Calculated properties

| formula | symmetry | system | lab value | functional | remark | result |
|---|---|---|---|---|---|---|
| ScCdInO4(11-20) surface | R3m, No. 160 | 6.8 Å thin film | - | DFT-r2SCAN | - | ionization energy 5.82 eV |
| Li3Sb(11-20) surface | P6_3/mmc, No. 194 | 11.4 Å thin film | Li3Sb (hexagonal, P63/mmc): electron affinity 2.9 eV (n-type) | DFT-PBE | - | electron affinity χ 3.32 eV |
| rock-salt CaSe(110) surface | - | 6.2 Å thin film | CaSe (Fm-3m): electron affinity 2.32 eV (temperature dependence of conductivity and thermionic emission) | DFT (LDA) | - | electron affinity χ 3.10 eV |
| Si3C2Sn | P3m1, No. 156 | - | - | rev-vdW-DF2 | doubtful: it includes the strain energy of another functional's geometry | enthalpy of formation 0.57 eV/atom |